Q: What does PBE+D3 give for trigonal CdHgAsCl (P3m1, #156) (under an applied pressure of 1.5 GPa)?
A: The electronic density of states near the Fermi level (within about 0.2 eV) is 0.164 states/eV per atom.

Q: What does PBEsol give for tetragonal ordered Sn0.1Si0.4Ge0.5 (I-4m2, #119) (remark: without LO-TO splitting)?
A: The ω_max(Γ) is 394 cm^-1.

Task: estimate the r2SCAN+rVV10 result for rhombohedral ScZnInO4 (R3m, #160).
Answer: conduction-band effective mass 0.34 mₑ

Task: estimate the LDA (VWN) result for cubic CdMgAuSn (F-43m, #216).
Answer: electronic density of states near the Fermi level (within about 0.2 eV) 0.470 states/eV per atom and Fermi velocity averaged over the Fermi surface 10.21 10⁵ m/s

Task: estimate the SevenNet-l3i5 (machine-learned potential) result for rhombohedral ordered Ga0.5Al1.5Se3 (R-3, #148).
Answer: ΔEf -0.68 eV/atom

Task: estimate the r²SCAN result for rhombohedral LaFe3B4O12 (R32, #155) (remark: not the ground state; doubtful).
Answer: conduction-band effective mass 7.86 mₑ

Task: estimate the PBEsol result for trigonal HfNbCrN3 (P3m1, #156).
Answer: average volume per atom 10.1 Å^3/atom

Task: estimate the EAM (force field) result for cubic Co (Fm-3m, #225).
Answer: compression modulus 176 GPa
In experiments on it, the bulk modulus is 182 GPa (300 K).

Q: What does r²SCAN give for monoclinic ordered NiGe0.5Si0.5 (P21/m, #11) (ε_biax = -0.8% in the (100) plane)?
A: The electronic density of states near the Fermi level (within about 0.2 eV) is 0.270 states/eV per atom.

Q: What does PBE give for tetragonal LaBiAl2O6 (P4/mmm, #123)?
A: The ΔEf is -2.63 eV/atom.

Task: estimate the r²SCAN result for In4TeSe2S (Cm).
Answer: shortest bond length from S to its first coordination sphere 2.499 Å and distance from S to its farthest first-shell neighbor 2.499 Å

Task: estimate the optB86b-vdW result for an ultrathin sheet of TaMoS4.
Answer: electronic density of states near the Fermi level (within about 0.2 eV) 0.446 states/eV per atom

Task: estimate the HSE06@PBE result for monoclinic Ga4Al4P3As5 (Pm, #6) ([010] axis strained uniaxially by +0.8%).
Answer: computed minimum direct band gap 1.770 eV

Task: estimate the MACE-MPA-0+D3(BJ) (machine-learned potential) result for trigonal In3AlGa2P3As3 (P31m, #157) (P31m configuration, 33% heteroatomic pairs).
Answer: ΔEf -0.24 eV/atom

Task: estimate the PBE result for tetragonal CaMn2Pb2 (I4/mmm, #139) (ferromagnetic (110) sheets with alternating magnetization).
Answer: average volume per atom 25.0 Å^3/atom

Q: What does LDA give for hexagonal Mo3InSe3 (P63/m, #176)?
A: The D_calc is 7.393 g/cm³, the average nearest-neighbor distance ⟨dNN⟩ is 2.672 Å, the a is 8.630 Å, the unit-cell parameter c is 4.455 Å and the average Se-site bond length (4 nearest neighbors) is 2.625 Å.
When it is measured, a = 8.881 Å.

Q: What does WC give for monoclinic Pb4Mg4S7Se (Cm, #8) (ε_biax = +0.5% in the (100) plane)?
A: The hole eff. mass (directional harmonic avg.) is 0.385 mₑ.

Task: estimate the PW91 result for an ultrathin sheet of GeSb2Te4 (remark: doubtful).
Answer: ionisation energy 4.56 eV

Q: What does r2SCAN+rVV10 give for CoNi3Si4 (Pm) (+1% uniaxial strain along [010])?
A: The electronic density of states near the Fermi level (within about 0.2 eV) is 0.272 states/eV per atom.

Task: estimate the PBEsol result for trigonal InGa5As6 (P3m1, #156) (-3% [0001] uniaxial strain, lateral dimensions fixed).
Answer: average nearest-neighbor distance ⟨dNN⟩ 2.429 Å, shortest bond length from As to its first coordination sphere 2.403 Å and distance from As to its farthest first-shell neighbor 2.580 Å

Task: estimate the r2SCAN+D3(BJ) result for As4SeS (Pc).
Answer: average volume per atom 22.1 Å^3/atom

Q: What does PBEsol give for diamond (C) (ε_biax = +1.5% in the (001) plane) (remark: without LO-TO splitting)?
A: The ω_max(Γ) is 1281 cm^-1.
Experiment gives unstrained C (diamond, Fd-3m) a highest zone-centre phonon of 1332 cm⁻¹ (single crystal, T2g, Raman).

Task: estimate the PBEsol result for NaI (Pm-3m).
Answer: computed band gap 2.26 eV
Experimentally, NaI (Fm-3m) has a band gap of 5.8 eV.

Task: estimate the PBEsol result for orthorhombic TiPO4 (Cmcm, #63) (ε_biax = -1% in the (010) plane).
Answer: distance from O to its farthest first-shell neighbor 1.579 Å and out-of-plane strain normal to (010) 0.899 %